Calculated properties

ordered Mg0.5Hg0.5S in P1, Zn(Mg) (site 1 of 2), 1 of 8 replaced / HISS / calculated largest energy gap near the Fermi level: 2.461 eV / calculated highest occupied to lowest unoccupied eigenvalue gap: 2.461 eV
K4NaAt5 in R-3m, Se substituting for At (site 2 of 3), 1 in 15 / rMS-RPBEl / calculated largest energy gap near the Fermi level: 2.620 eV / calculated highest occupied to lowest unoccupied eigenvalue gap: 0.731 eV
alpha-PbO2-type GeO2 in Pbcn, Ta(Ge), doped with 25% tantalum / DFT-r2SCAN / calculated largest energy gap near the Fermi level: 3.031 eV / calculated highest occupied to lowest unoccupied eigenvalue gap: 0.000 eV; vs measured: undoped GeO2 (rutile, P42/mnm): band gap = 4.68 eV
ordered In0.75Al0.25N in P3m1, Zn(In) (site 1 of 6), 1 of 18 replaced / HSEsol (remark: doubtful: a missing or small moment may come from starting with too little spin, or none) / calculated largest energy gap near the Fermi level: 0.799 eV / calculated highest occupied to lowest unoccupied eigenvalue gap: 0.000 eV / cell spin magnetic moment: 0.000 Bohr magnetons / maximum spin magnetic moment on a single atom: 0.000 Bohr magnetons
kyanite (Al2SiO5) in P-1, Ir substituting for Al (site 1 of 4), 1 in 8 / vdW-DF2 / calculated largest energy gap near the Fermi level: 2.774 eV / calculated highest occupied to lowest unoccupied eigenvalue gap: 2.774 eV; vs measured: undoped Al2SiO5 (kyanite, P-1): band gap = 9.4 eV (300 K, normal-incidence specular reflectance)
ordered Cd0.25Zn0.75Se in P-4m2 / DFT-HSE06 / calculated largest energy gap near the Fermi level: 2.042 eV / calculated highest occupied to lowest unoccupied eigenvalue gap: 2.042 eV; vs measured: Cd0.25Zn0.75Se (alloy, F-43m): band gap = 2.46 eV (film, 15 K, photoluminescence)
ZrP2O6F2 in P-3 / HSE06+D3(BJ) / calculated largest energy gap near the Fermi level: 6.025 eV / calculated highest occupied to lowest unoccupied eigenvalue gap: 6.025 eV
orthorhombic CaZrO3 in Pnma, K substituting for Zr, 1 in 8 / DD-r²SCANH (remark: doubtful) / calculated largest energy gap near the Fermi level: 3.484 eV
Ga4N3P in I-42m, V(N)^{×} (site 1 of 2), supercell size: 32 atoms / DFT-r2SCAN / calculated largest energy gap near the Fermi level: 1.304 eV / calculated highest occupied to lowest unoccupied eigenvalue gap: 0.000 eV
ordered Ge0.125Si0.875 in P-4m2 / r²SCAN+SOC / calculated largest energy gap near the Fermi level: 0.687 eV / calculated highest occupied to lowest unoccupied eigenvalue gap: 0.687 eV
GaPOS3 in P1 / DD-PBE0 / calculated largest energy gap near the Fermi level: 4.757 eV / calculated highest occupied to lowest unoccupied eigenvalue gap: 4.757 eV
CoSb2O6 in P-31m, neutral Sb vacancy, 27-atom cell / DFT-r2SCAN (remark: not the ground state) / calculated largest energy gap near the Fermi level: 0.318 eV / calculated highest occupied to lowest unoccupied eigenvalue gap: 0.000 eV; vs measured: undoped CoSb2O6 (P42/mnm): optical gap = 1.82 eV (powder, UV-visible spectroscopy)
Cd4MnSe4Te in I-4, P substituting for Te, 1 in 4 / DFT-r2SCAN / calculated largest energy gap near the Fermi level: 0.913 eV / calculated highest occupied to lowest unoccupied eigenvalue gap: 0.000 eV
ordered Na2CaGeI0.5Cl5.5 in P1, two widely spaced dopants / optB86b-vdW / calculated largest energy gap near the Fermi level: 3.411 eV / calculated highest occupied to lowest unoccupied eigenvalue gap: 3.411 eV
HfSn2Se6 in R-3, P(Se), 1 of 24 replaced / HSE06+D3(BJ) / calculated largest energy gap near the Fermi level: 0.320 eV / calculated highest occupied to lowest unoccupied eigenvalue gap: 0.000 eV
MgInSiN3 in Cc, Ge(Si), 1 of 8 replaced / MS0 / calculated largest energy gap near the Fermi level: 2.371 eV / calculated highest occupied to lowest unoccupied eigenvalue gap: 2.371 eV
half-Heusler NaCdAs / N12-SX / calculated largest energy gap near the Fermi level: 0.438 eV / calculated highest occupied to lowest unoccupied eigenvalue gap: 0.438 eV
LaGe2NbO8 in I-4, V(Ge)^{×} (site 2 of 2), supercell size: 60 atoms / DFT (LDA) / calculated largest energy gap near the Fermi level: 1.644 eV / calculated highest occupied to lowest unoccupied eigenvalue gap: 0.000 eV
CdAl4Sb4S in R3m, Se(Sb) (site 3 of 4), 1 of 16 replaced / DFT-HSE06 (remark: doubtful) / calculated largest energy gap near the Fermi level: 0.905 eV / cell spin magnetic moment: 0.000 Bohr magnetons / maximum spin magnetic moment on a single atom: 0.000 Bohr magnetons
CdZn2Te3 in C2221, V(Te)^{×} (next to 2 Cd and 2 Zn), supercell size: 24 atoms / DFT-HSE06 / calculated largest energy gap near the Fermi level: 2.009 eV / calculated highest occupied to lowest unoccupied eigenvalue gap: 2.009 eV
AsS2 in P21, Si(S) (site 1 of 8), 1 of 16 replaced / HSE06+D3 / calculated largest energy gap near the Fermi level: 1.420 eV / calculated highest occupied to lowest unoccupied eigenvalue gap: 1.420 eV
elpasolite Cs2NaSbCl6, V(Cs)^{×}, supercell size: 30 atoms / DFT-HSE06 (remark: doubtful: a hybrid seldom loses a moment, so this one has probably kept a false state from its start) / calculated largest energy gap near the Fermi level: 3.643 eV / calculated highest occupied to lowest unoccupied eigenvalue gap: 0.000 eV / cell spin magnetic moment: 0.000 Bohr magnetons / maximum spin magnetic moment on a single atom: 0.000 Bohr magnetons
Na2SnF6 in P42/mnm / DFT-r2SCAN / calculated largest energy gap near the Fermi level: 6.125 eV / calculated highest occupied to lowest unoccupied eigenvalue gap: 6.125 eV
Ba2TiO4 in P21/c, Zr(Ti), 1 of 4 replaced / RS-DDH / calculated largest energy gap near the Fermi level: 6.388 eV / calculated highest occupied to lowest unoccupied eigenvalue gap: 6.388 eV